## monoclinic SnPbGe3Si3 (#6), -0.8% equibiaxial strain in (001)
GFN1-xTB (tight binding) results
remark: without LO-TO splitting
highest zone-center phonon: 331 cm-1

## NaLiNb2S4 (P-3m1)
HSE12 results
calculated smallest direct gap: 2.046 eV

## Na2CaPbBr6 (R3)
DFT-PBEsol results
formation energy: -1.63 eV/atom

## orthorhombic Rb3NaCuI5 (#44)
DFT-PBEsol results
formation energy: -1.26 eV/atom

## cubic Y2CuAu (#225), at the lattice parameters of Y2CuGa
DFT-r2SCAN results
density of states within about 0.2 eV of the Fermi level: 0.525 states/eV per atom
mean Fermi velocity: 4.950 10⁵ m/s

## tetragonal CuCd2GaTe4 (#82)
OFR2 results
hole mass (harmonic mean over directions): 0.154 m_e

## InBPSb (R3m), -0.5% uniaxial strain along [0001]
DFT-PBEsol results
volume: 21.4 Å³/atom

## tetragonal ScIn2Al (#119)
DFT-HSE06 results
formation energy: -0.30 eV/atom

## Cu6SnWSe7S (R3m)
PET-MAD-S 1.6 (machine-learned potential) results
transverse speed of sound in a polycrystal: 1.872 km/s
elastic Debye temperature: 223.1 K

## 1T-PdSe2 (#164), +2% strain along [0001], no Poisson relaxation
DFT (LDA) results
remark: without LO-TO splitting
highest zone-center phonon: 229 cm-1
measured: unstrained PdSe2 (orthorhombic puckered pentagonal layered, Pbca): highest zone-centre phonon 271.5 cm⁻¹ (300 K, Raman)

## orthorhombic V2O5 (#59)
DFT-r2SCAN results
lowest optical phonon at the zone centre (negative if imaginary): 65.89 cm⁻¹

## monoclinic HfTi3N4Br4 (#6)
rVV10 results
hole mass (harmonic mean over directions): 0.975 m_e
shear modulus (Hill average): 22.27 GPa
Young's modulus (Hill average): 58.94 GPa
highest zone-centre vibration of the computed cell: 684.3 cm⁻¹
energy of mixing from TiNBr and HfNBr in the R-3m structure: 12.18 meV/atom
Poisson's ratio (Hill average): 0.323

## trigonal Ti3Nb3C4Si2 (#156)
DFT-PBEsol results
formation energy: -0.80 eV/atom

## LaAg2Al2 (I4/mmm), at 6 GPa
DFT-HSE06 results
calculated band gap: 0.00 eV

## orthorhombic BaSrCaAs2 (#36)
DFT-r2SCAN results
density: 4.077 g/cm³
mean distance to the nearest neighbour: 3.033 Å
lattice constant a: 4.729 Å
lattice constant b: 18.36 Å
lattice constant c: 7.785 Å
mean distance from the Ca site to its 4 nearest neighbours: 2.910 Å

## NaAgLiSb (P63mc)
r2SCAN+D3(BJ) results
remark: doubtful: the cell and its end members may not have kept one structure
energy of mixing from Na2LiSb and Ag2LiSb in the P63/mmc structure: -9.437 meV/atom

## orthorhombic AlBN2 (#26)
DFT-PBEsol results
remark: without LO-TO splitting
highest zone-center phonon: 1007 cm-1

## monoclinic PtCu2Al (#10)
r2SCAN+SOC results
density of states within about 0.2 eV of the Fermi level: 0.309 states/eV per atom
mean Fermi velocity: 6.817 10⁵ m/s

## trigonal Hf3SSe3Te2 (#156)
rVV10 results
density of states within about 0.2 eV of the Fermi level: 0.230 states/eV per atom
shear modulus (Hill average): 20.47 GPa
Young's modulus (Hill average): 50.84 GPa
elastic constant C11: 93.60 GPa
elastic constant C12: 19.06 GPa
elastic constant C13: 13.18 GPa

## LaY2NC2 (P-3m1)
MACE-MPA-0 (machine-learned potential) results
volume: 17.2 Å³/atom

## rhombohedral CdCN2 (#166)
DFT (LDA) results
calculated band gap: 2.13 eV

## InGa2S2 (R3m)
SG4 results
formation energy: -0.33 eV/atom

## orthorhombic V3C (#63)
DFT-HSE06 results
volume: 10.5 Å³/atom

## InGa3N4 (Pmm2), at 4 GPa
DFT-HSE06 results
calculated smallest direct gap: 2.168 eV
measured: In0.25Ga0.75N (alloy, wurtzite, P63mc): band gap 2.71 eV (film, spectroscopic ellipsometry)